DFT results

## monoclinic Na2 O4 Te1 (C2/m)
DFT-r2SCAN results
volume: 13.1 Å³ per atom
experiment: Na2 O4 Te1 (Pbcn): volume 13.22 Å³/atom (diffraction)